Compound; Space group; System; Method; Remark; Result; expt.
PtTa2S4Se2; -; Se-site Br (Br_Se) in a sheet, 1 in 10; HSE06; -; density of electronic states g(E) within roughly 0.4 eV on either side of the Fermi level 0.081 states/eV per atom; -
trigonal ordered WSe0.5Te1.5; P-3m1; neutral interstitial H (H_i), 48-atom cell; HSE06; -; "calculated widest band gap in the vicinity of the Fermi level 0.451 eV; calculated gap between the highest occupied and lowest unoccupied levels 0.000 eV"; -
tetragonal Fe2Al; I4_1/amd; (110) face, 6.3 Å film; r2SCAN+rVV10; -; magnetic moment per atom 1.74 Bohr magnetons per atom; -
Nb2TaW6; C2/m; -; PBEsol; -; density of electronic states g(E) within roughly 0.4 eV on either side of the Fermi level 0.454 states/eV per atom; -
orthorhombic Ta2NbMoTe8; Imm2; Te-site P (P_Te) (site 4 of 4), 3.12% P; r2SCAN+rVV10; doubtful: the cells may differ in a second way, such as a distortion that only some of them made, so their differences needn't come from the stated change; density of electronic states g(E) within roughly 0.4 eV on either side of the Fermi level 0.558 states/eV per atom; -
pilsenite (Bi4Te3); R-3m; Bi-site Lu (Lu_Bi) (3-fold site), 1 in 16; MACE-MPA-0+D3(BJ) (machine-learned potential); -; energy of substitution -0.55 eV; -
tetragonal RbCaF3 (rubidium calcium trifluoride); P4/mbm; -; PBEsol; -; volume 17.3 Å^3/atom; RbCaF3 (Pm-3m): volume 17.56 Å³/atom (diffraction)
Hf2Ge; I4/mcm; (101) surface, 4.1 Å film; r2SCAN; -; work function Φ 3.72 eV; -
tetragonal PdCuZnAl; P4mm; (110) face, 8.6 Å film; LDA; doubtful: it includes the strain energy of another functional's geometry; surface energy γ 1.71 J/m²; -
Ge2SeTe; -; Br substituting for Se in a sheet, under +0.75% of biaxial strain in its plane, 11.1% Br; HSE06; doubtful; work function Φ 3.35 eV; -
half-Heusler NaCdAs; -; (110) face, 9.2 Å film; r2SCAN+rVV10; -; ionisation energy 3.73 eV; -
cubic ScCoPdAl; F-43m; -; SevenNet-l3i5 (machine-learned potential); -; volume 15.0 Å^3/atom; -
tetragonal TaMnRh6; P4/mmm; -; r2SCAN; -; "a-axis lattice constant 5.440 Å; unit-cell parameter c 3.837 Å; mass density 12.48 g/cm³; average nearest-neighbor distance 2.713 Å; mean interatomic distance between rhodium and its 12 nearest neighbouring atoms 2.718 Å"; -
Tl3AsSeS2; Cm; -; r2SCAN; -; "average Se nearest-neighbor distance 2.420 Å; average S nearest-neighbor distance 2.248 Å"; -
trigonal W5CrN6; P3m1; neutral W-on-Cr antisite defect (W_Cr), 48-atom cell, from the pure elements; SevenNet-0 (machine-learned potential); -; E_form 0.49 eV; -
trigonal ordered Rb0.5K2.5As; P3m1; -; PET-OMAD-S (machine-learned potential); -; "Voigt–Reuss–Hill shear modulus 6.12 GPa; Young's modulus E in the Hill approximation 15.81 GPa; C11 22.11 GPa; C12 11.37 GPa; C13 4.94 GPa; C33 27.31 GPa"; -